formula & space group & system & functional & result & experimental value \\
\hline
Co$_3$Ni & P6$_3$/mmc & - & r²SCAN & mass density 9.22 g/cm³; energy above the lowest-energy combination of other phases -9 meV/atom; cohesive energy 4.73 eV per atom; DOS(E$_F$) 0.50 per eV per atom & - \\
Ca3MoO5 & Cmcm & - & r2SCAN+U & atomic volume 13.6 Å^3/atom & - \\
BaMgAsF & P63mc & - & r2SCAN+rVV10 & elastic shear modulus 32 GPa; Young's modulus of elasticity 80 GPa & - \\
Sc2Te3 & Pbcn & no spin & r2SCAN+rVV10 & atomic volume 29.5 Å^3/atom & Sc2Te3 (Fddd): volume = 29.41 Å³/atom (298 K, diffraction) \\
Ba$_2$BeN$_2$ & C2/m & - & HSE & computed minimum direct energy gap 1.74 eV & - \\
Cu3MoO6 & C2/c & - & r²SCAN & mass density 5.62 g/cm³; energy above the lowest-energy combination of other phases 87 meV/atom; cohesive energy 4.65 eV per atom & - \\
Cu$_4$SnTe$_4$ & C2/m & - & r2SCAN+rVV10 & atomic volume 25.0 Å^3/atom & - \\
Fe$_3$NS$_2$ & Cmc2$_1$ & - & r²SCAN & mass density 4.30 g/cm³; energy above the lowest-energy combination of other phases 60 meV/atom; cohesive energy 4.47 eV per atom & - \\
Hf$_2$Nb$_2$Fe$_4$Ge$_3$Si$_4$ & I4/mmm & - & r²SCAN & atomic volume 14.2 Å^3/atom & - \\
KNiCoSe$_2$ & C222 & double counting: fixed, bands: r2scan, kelvin: 600 & r2SCAN+DMFT at 600 K with a fixed double counting & magnetic-ion share of the DMFT DOS at the gap edge where that share is smaller (0 if gapless or if a wide band sets the gap) 0.00 % & - \\
SrLa$_3$SbSe$_4$ & P-1 & - & r²SCAN & E$_f$ -2.09 eV per atom & - \\
CoRuS$_4$ & P2$_1$/c & j: 0.44, double counting: fixed, bands: r2scan, kelvin: 600 & r2SCAN+DMFT at 600 K with J = 0.44 eV and a fixed double counting, paramagnetic & gap in the paramagnetic DMFT spectral function 0.0 eV; largest PM-state long-lived site magnetic moment along one axis calculated with DMFT 0.69 μB; largest instantaneous local magnetic moment along one axis from DMFT 1.37 μB & - \\